First-principles data

Within r²SCAN+rVV10, a Sb atom occupying a Si lattice site in diiron silicide (I4/mmm, No. 139) (site fraction 1/9) is found to have a density of states within about 0.4 eV of the Fermi level of 0.656 states/eV per atom, a spin polarisation near the Fermi level of -44.41 %, a net spin moment of the cell of 38.28 μB and a largest spin moment on one atom of 2.314 μB.
Within PBE, the (001) surface of rock-salt ScN (Fm-3m) (6.8 Å film) is found to have an electron affinity of 3.33 eV.
Within HSE06@PBE, the (11-20) surface of InGaN2 (P3m1) (6.7 Å film) is found to have an ionization potential of 6.16 eV.
The (001) surface of GeSiO4 (P21) (21.4 Å film) was studied in PBE, where its ionization potential equals 8.08 eV.
Within PBEsol, Si substituting for Ge in SnGeO4 (Cmmm) (1 in 4) is found to have a lattice constant a of 6.416 Å, a lattice constant b of 6.528 Å, a lattice constant c of 3.029 Å, a mean distance from the doped site to its 6 nearest neighbours of 1.842 Å and a change in volume per atom of -1.926 %.
Within PBE+D3(BJ), the neutral In vacancy (next to 1 Ga and 3 Se) in ordered In₀.₅Ga₀.₅S₀.₃₇₅Se₀.₆₂₅ (Pm, No. 6) (supercell size: 32 atoms) (remark: doubtful: the moment doesn't fit the electron count, so bands are partly filled on this k-mesh) is found to have a computed widest gap near the Fermi level of 0.654 eV and a computed gap between filled and empty levels of 0.000 eV.
alpha-quartz BeF2 (P3121) was studied in r²SCAN, where its formation energy equals -3.51 eV/atom. Experimentally, it has a formation enthalpy of -1027 kJ/mol (298 K, Kubaschewski thermochemical tables).
Within PBE, a Bi atom occupying a Sr lattice site in strontium hafnium oxide (Imma, No. 74) (site fraction 1/6) (remark: doubtful) is found to have a net spin moment of the cell of 0.499 μB and a largest spin moment on one atom of 0.192 μB.
The (001) surface of rock-salt YSb (Fm-3m) (9.2 Å film) was studied in PBEsol, where its mean distance to the nearest neighbour equals 3.011 Å, its distance between the film's outermost nuclei equals 6.305 Å and its shortest distance between two atoms equals 2.960 Å.
Within PBEsol, the (10-10) surface of wurtzite ZnSe (P63mc) (10.3 Å film) is found to have an ionization potential of 5.65 eV. Measurements on ZnSe (F-43m) find an ionisation energy of 6.7 eV (approximate).
ordered Sc₀.₂₅Al₀.₇₅N (Pm3̄m, No. 221) was studied in PET-OMAD-S+D3(BJ) (machine-learned potential), where its shear modulus (Hill average) equals 202.2 GPa, its Young's modulus (Hill average) equals 470.1 GPa, its energy of mixing from ScN and AlN in the Fm-3m structure equals 164.3 meV/atom, its Poisson's ratio (Hill average) equals 0.163, its longitudinal speed of sound in a polycrystal equals 10.92 km/s and its transverse speed of sound in a polycrystal equals 6.933 km/s.
Within r²SCAN+rVV10, ZnMnCl₄ (C2/m, No. 12) is found to have a magnetic moment of 0.83 μB/atom.
Within PBE0, BiAsO4 (I41/a) is found to have a computed widest gap near the Fermi level of 4.923 eV and a computed gap between filled and empty levels of 4.923 eV.
BaMn2P2 (I4/mmm) was studied in PBEsol, where its volume equals 17.9 Å³/atom.
Within PBEsol, neutral Cu in an interstitial position in ordered Sn₀.₅Si₀.₅C (P6₃mc, No. 186) (supercell size: 32 atoms) is found to have a largest shift of a host atom of 0.124 Å.
Within Vashishta (force field), a (101̄0)-oriented wurtzite indium monophosphide surface (P6₃mc, No. 186) (slab thickness = 14.6 Å) is found to have a surface energy of 0.50 J/m2. Measurements on InP (F-43m) find a surface energy of 0.86 J/m² (single crystal, (110) face, indentation bend fracture).
Within PET-OMat-S (machine-learned potential), Co₂Sb (P4/nmm, No. 129) is found to have a formation energy of 0.07 eV/atom.
a (112̄0)-oriented Si₂CGe surface (R3m, No. 160) (slab thickness = 6.7 Å) was studied in PBEsol, where its mean distance to the nearest neighbour equals 2.006 Å, its distance between the film's outermost nuclei equals 6.711 Å and its shortest distance between two atoms equals 1.832 Å.
Within PBE, Al3Ir (P63/mmc) is found to have a lattice constant a of 5.449 Å and a lattice constant c of 4.543 Å. Experimentally, it has c = 7.756 Å (Na3As type).
ordered AlP₀.₂₅As₀.₇₅ (I4̄2m, No. 121) was studied in MACE-MPA-0 (machine-learned potential), where its elastic constant C44 equals 51.85 GPa, its Poisson's ratio (Hill average) equals 0.310, its Vickers hardness (empirical estimate) equals 5.815 GPa, its longitudinal speed of sound in a polycrystal equals 6.482 km/s, its transverse speed of sound in a polycrystal equals 3.400 km/s and its elastic Debye temperature equals 400.1 K.
Within BLYP, the neutral Si vacancy (next to 2 C) in Si₃C (P4̄m2, No. 115) (Si-rich case, periodic cell with 32 atoms) (remark: doubtful: it includes the strain energy of another functional's geometry) is found to have a formation energy of 0.38 eV.
a (101̄0)-oriented Nb₂HfCN₂ surface (P3̄m1, No. 164) (slab thickness = 10.9 Å) was studied in vdW-DF-C09 (remark: doubtful: it includes the strain energy of another functional's geometry), where its surface energy equals 2.93 J/m2.
Al₂BiLaO₆ (I4̄2m, No. 121) was studied in HSE06@PBE, where its computed band gap equals 3.85 eV.
Within HSE06@PBE, a (112̄0)-oriented Pb₃SSeTe surface (P3m1, No. 156) (slab thickness = 4.3 Å) is found to have an ionization potential of 5.07 eV.